Computed values

Task: estimate the HSE06 result for rock-salt ZrSe.
Answer: calculated band-gap energy 0.00 eV

Task: estimate the PET-OMat-S (machine-learned potential) result for cubic BaTiO3 (-2.4% uniaxial strain along [110]).
Answer: energy relative to the unstrained structure 6.519 meV per atom and σ (uniaxial, tension positive) -6.734 GPa

Task: estimate the HSE06@PBE result for a sheet of InSbSeTe2 (remark: doubtful: the step to a band edge, which was taken from another method's bands, may not hold here).
Answer: E_vac − E_CBM 4.79 eV

Q: What does PET-OMAD-S (machine-learned potential) give for S3 Se1 Sn1 Ti1 [P3m1, no. 156] (remark: doubtful: it includes the strain energy of another functional's geometry)?
A: The formation energy is -0.82 eV/atom.

Q: What does PBE give for Mo1 N2 W1 [P-6m2, no. 187]?
A: The formation energy is -0.23 eV/atom.

Q: What does PBE give for Al1 In1 N4 Sc2 [R-3m, no. 166] (+1.2% biaxial strain in the (0001) plane)?
A: The hole effective mass (harmonic mean over directions) is 0.653 m_0.

Task: estimate the rigid-ion Morse (force field) result for diopside (CaMgSi2O6) (-0.75% uniaxial strain along [010]).
Answer: mean atomic volume 11.2 Å^3/atom
Measurements on unstrained CaMgSi2O6 (C2/c) find a volume of 10.98 Å³/atom (diffraction).

Q: What does PET-OMAD-S (machine-learned potential) give for CuAu-ordered CuInS2 [P-4m2]?
A: The formation energy is -0.51 eV/atom.
Experimentally, CuInS2 (I-42d) has a formation enthalpy of -0.5744 eV/atom.